Calculated properties

crystal  symmetry  case  measured  theory  remark  result
AgInTe2  P-4m2  -  AgInTe2 (I-42d): smallest direct gap = 1.12 eV (300 K, absorption)  HSE06 hybrid DFT  -  calculated minimum direct energy gap 0.660 eV
CuTlGeS4  I-4  in the unit cell of CuInGeS4  -  r2SCAN meta-GGA  -  calculated minimum direct energy gap 0.823 eV
Cd3Hg2S5  R3m  -3% [0001] uniaxial strain  -  DFT (PBEsol)  -  calculated minimum direct energy gap 0.181 eV
Sr4SiGeO8  F222  shear strain of +1.5% between the [100] and [001] directions  -  DFT (PBEsol)  -  calculated minimum direct energy gap 3.777 eV
Mg2Cd2HgTe5  Imm2  -1.6% biaxial strain parallel to (100)  -  r²SCAN+SOC  -  calculated minimum direct energy gap 1.198 eV
Ge5S2Te3  Cm  -  -  B3LYP  -  calculated minimum direct energy gap 1.595 eV
KHCl2  R-3m  in the unit cell of TlHCl2  -  DFT-LDA  -  calculated minimum direct energy gap 5.245 eV
In2S2Se  I41md  -  -  HSE06 hybrid DFT  -  calculated minimum direct energy gap 2.696 eV
luzonite-type InGa3As4  -  -  In0.25Ga0.75As (alloy, F-43m): band gap = 1.18 eV (film, strained on GaAs, optical measurement)  PBEsol0  -  calculated minimum direct energy gap 1.651 eV
Ba2SrTe3  P-3m1  -  -  GW (G0W0@PBE)  -  calculated minimum direct energy gap 3.234 eV
β-GaS  P63/mmc  -  smallest direct gap = 3.05 eV  DD-PBE0  -  calculated minimum direct energy gap 2.864 eV
ZnInAsSe  R3m  -  -  PBEsol+D3  doubtful: the gap is so narrow that the bands may be crossed or inverted  calculated minimum direct energy gap 0.045 eV
Hf2PdTe3Se3  R3  -  -  r²SCAN+rVV10  -  calculated minimum direct energy gap 0.647 eV
RbCsAuBi  Ama2  -  -  DD-r²SCANH  -  calculated minimum direct energy gap 1.703 eV
RbNa2TeH  P4/mmm  -  -  r2SCAN meta-GGA  -  calculated minimum direct energy gap 3.010 eV
Li3NbO4  I4/mmm  -  -  HSE06 hybrid DFT  -  calculated minimum direct energy gap 2.729 eV
Li2CaBr4  C2/m  -  -  LDA (VWN)  -  calculated minimum direct energy gap 4.347 eV
In4AlGaN6  Pm  +2% [100] uniaxial strain, lateral dimensions fixed  -  HSE06 hybrid DFT  -  calculated minimum direct energy gap 1.140 eV; E_strained − E_unstrained 4.775 meV per atom; σ (uniaxial, tension positive) 5.487 GPa
GeSiN2O  Cm  +1.5% (001) biaxial strain, out-of-plane dimension fixed  -  HSE06 hybrid DFT  -  calculated minimum direct energy gap 5.215 eV
C2BiO3  C2/m  -0.8% biaxial strain parallel to (100)  -  TPSSh  -  calculated minimum direct energy gap 3.454 eV
Cd3ZnTe3S  Pmm2  -  -  HSE06 hybrid DFT  -  calculated minimum direct energy gap 1.281 eV
K2MgH3F  Immm  +2% (001) biaxial strain, out-of-plane dimension fixed  -  DD-PBE0  -  calculated minimum direct energy gap 6.678 eV
Ca2AuN  R3m  -  -  GW (G0W0@r²SCAN)  -  calculated minimum direct energy gap 1.086 eV
BaCdSe2O6  R-3  -  -  r²SCAN+D3(BJ)  -  calculated minimum direct energy gap 4.694 eV
Ca3SnTe4  I-42m  -  -  B1WC  -  calculated minimum direct energy gap 2.299 eV
MgGa2GeN4  I-4  -  -  DD-r²SCANH  -  calculated minimum direct energy gap 3.727 eV
cassiterite (SnO2)  -  -3% (110) biaxial strain, out-of-plane dimension fixed  unstrained SnO2 (P42/mnm): band gap = 3.6 eV (300 K, optical)  RS-DDH  -  calculated minimum direct energy gap 4.198 eV
3R-MoSSe  R3m  -0.75% biaxial strain parallel to (0001)  -  DFT-LDA  -  calculated minimum direct energy gap 1.644 eV
CdPbSeTe  P3m1  -  -  HSE06 hybrid DFT  -  calculated minimum direct energy gap 1.825 eV
SrPbF6  R-3m  -  -  RS-DDH  -  calculated minimum direct energy gap 7.520 eV
ZnSc2SeS3  Cm  in the unit cell of ZnGa2SeS3  -  mTASK  -  calculated minimum direct energy gap 2.860 eV
Ca2GeO4  Fddd  -  -  HSE06 hybrid DFT  -  calculated minimum direct energy gap 5.472 eV